Calculations on tetragonal magnesium molybdate (space group P-421m) (gap: HSE06, wavelength: 589, thickness: 500) with r²SCAN with independent particles and HSE06's gap yield an ion-clamped dielectric constant within the independent-particle approximation (IPA) of 5.31.

Calculations on hexagonal GST225 (space group P-3m1) with r²SCAN+D4 with independent particles and r²SCAN+D4's gap yield an ion-clamped dielectric constant within the independent-particle approximation (IPA) of 49.63 and a polarization-dependent absorption edge shift of 0.23 eV. In the lab, Ge2Sb2Te5 (alloy, Fm-3m) shows an electronic permittivity of 37.1 (film, FTIR reflectance and ellipsometry).

With an independent-particle absorption spectrum (r²SCAN, shifted to HSE06's gap), we obtain for hexagonal KNbO2 (space group P63/mmc) an ion-clamped dielectric constant within the independent-particle approximation (IPA) of 7.39, an IPA birefringence Δn(0) in the static limit of 0.858, a long-wavelength refractive index (IPA) of 2.72 and a calculated energy of the absorption threshold above the fundamental gap of 0.44 eV.

Calculations on NaNbMoO6 (space group R3) with r²SCAN with independent particles and HSE06's gap yield an ion-clamped dielectric constant within the independent-particle approximation (IPA) of 5.04, an Abbe no. of 16.7, a polarization-dependent absorption edge shift of 0.06 eV and an abs. coeff. (589 nm) of 0.00 per μm.

With r²SCAN with independent particles and HSE06's gap, we obtain for Cd2Al3O6 (space group I-43m) an ion-clamped dielectric constant within the independent-particle approximation (IPA) of 3.45, an Abbe no. of 15.1, a polarization-dependent absorption edge shift of 0.00 eV and an abs. coeff. (589 nm) of 0.00 per μm.

Calculations on rhombohedral CaLa2GeCl4 (space group R-3m) with r²SCAN+rVV10 with independent particles and G0W0's gap yield an ion-clamped dielectric constant within the independent-particle approximation (IPA) of 7.23.

With an independent-particle absorption spectrum (r²SCAN, shifted to HSE06's gap), we obtain for alpha-germanium(II) selenide an ion-clamped dielectric constant within the independent-particle approximation (IPA) of 14.06, a polarization-dependent absorption edge shift of 0.35 eV and a calculated energy of the absorption threshold above the fundamental gap of 0.51 eV.

With an independent-particle absorption spectrum (r²SCAN, shifted to HSE06's gap), we obtain for hexagonal MoTeSe (space group P-6m2) an ion-clamped dielectric constant within the independent-particle approximation (IPA) of 15.35, a polarization-dependent absorption edge shift of 0.13 eV, an abs. coeff. (1310 nm) of 0.13 per μm, a 1310 nm birefringence of 0.878, an index of refraction at 1310 nm of 4.14 and a calculated energy of the absorption threshold above the fundamental gap of 0.54 eV.

Calculations on tetragonal Na2CoH5 (space group P4/mmm) with r²SCAN with independent particles and r²SCAN's gap yield an ion-clamped dielectric constant within the independent-particle approximation (IPA) of 3.70 and a polarization-dependent absorption edge shift of 2.38 eV.

With r²SCAN with independent particles and HSE06's gap, we obtain for monoclinic LiSrB3S6 (space group Cc) an ion-clamped dielectric constant within the independent-particle approximation (IPA) of 4.31, an Abbe no. of 17.7, a polarization-dependent absorption edge shift of 0.05 eV and an abs. coeff. (589 nm) of 0.00 per μm.

Calculations on monoclinic Hg3TiGeF10 (space group P21) with r²SCAN with independent particles and HSE06's gap yield an ion-clamped dielectric constant within the independent-particle approximation (IPA) of 3.43, an Abbe no. of 10.0, a polarization-dependent absorption edge shift of 0.42 eV and an abs. coeff. (589 nm) of 0.00 per μm.

With an independent-particle absorption spectrum (r²SCAN, shifted to HSE06's gap), we obtain for rhombohedral CaYAgS3 (space group R3m) an ion-clamped dielectric constant within the independent-particle approximation (IPA) of 5.55, an IPA birefringence Δn(0) in the static limit of 0.020, a long-wavelength refractive index (IPA) of 2.36, a polarization-dependent absorption edge shift of 0.09 eV and a calculated energy of the absorption threshold above the fundamental gap of 0.81 eV.

Calculations on monoclinic KVMoO6 (space group Cc) (gap: HSE06, wavelength: 589, thickness: 500) with r²SCAN with independent particles and HSE06's gap yield an ion-clamped dielectric constant within the independent-particle approximation (IPA) of 4.65.

With an independent-particle absorption spectrum (r²SCAN, shifted to HSE06's gap), we obtain for trigonal Mg2BeP2 (space group P3m1) an ion-clamped dielectric constant within the independent-particle approximation (IPA) of 8.06, an IPA birefringence Δn(0) in the static limit of 0.213, a long-wavelength refractive index (IPA) of 2.84, a polarization-dependent absorption edge shift of 0.03 eV and a calculated energy of the absorption threshold above the fundamental gap of 1.40 eV.

Calculations on rhombohedral ordered SnSe0.5S1.5 (space group R-3m) with r²SCAN+rVV10 with independent particles and r²SCAN+rVV10's gap yield an ion-clamped dielectric constant within the independent-particle approximation (IPA) of 7.71 and a polarization-dependent absorption edge shift of 0.12 eV.

Calculations on orthorhombic HgInGaSe2 (space group Pmn21) with r²SCAN+rVV10 with independent particles and HSE06's gap yield an ion-clamped dielectric constant within the independent-particle approximation (IPA) of 7.92, a polarization-dependent absorption edge shift of 0.72 eV, a theoretical maximum solar cell efficiency for a film 500 nm thick of 24.4 % and an abs. coeff. (589 nm) of 1.98 per μm.